First-principles data

With r2SCAN, we obtain for Al3GaIn2As6 (P-4m2) a V/N of 25 Å³ per atom.
With r2SCAN, we obtain for inverse spinel zinc orthostannate (Imma) a V/N of 12 Å³ per atom.
Calculations on MnScLi2Se4 (P2/m) with PBEsol yield a V/N of 19 Å³ per atom.
Calculations on GaInSc2N4 (P4mm) with HSE06 yield a V/N of 11 Å³ per atom.
Calculations on kotulskite (PdTe) (P63/mmc) (-1.5% uniaxial strain along [0001]) with r2SCAN+SOC yield a V/N of 22 Å³ per atom. When unstrained PdTe (P63/mmc) is measured, the volume is 21.17 Å³/atom (diffraction).
Calculations on MoZr2C (P-6m2) with SevenNet-0 (machine-learned potential) yield a V/N of 17 Å³ per atom.
With r2SCAN+rVV10, we obtain for Co3ScB2 (P6/mmm) (uniaxial [11-20] strain of +1%) a V/N of 10 Å³ per atom. When unstrained Co3ScB2 (P6/mmm) is measured, the volume is 10.27 Å³/atom (diffraction).
Calculations on RbK2Ag3Sb2 (R-3m) with r2SCAN-L yield a V/N of 32 Å³ per atom.
Calculations on Ti4W (I4/m) with r2SCAN yield a V/N of 17 Å³ per atom.
With SCAN, we obtain for ZrTaC2 (P-6) a V/N of 13 Å³ per atom.
Calculations on Al3GaP2Sb2 (Pm) with PET-MAD-S 1.6 (machine-learned potential) yield a V/N of 25 Å³ per atom.
Calculations on PbSi3CGe3 (Pmm2) with HSEsol yield a V/N of 20 Å³ per atom.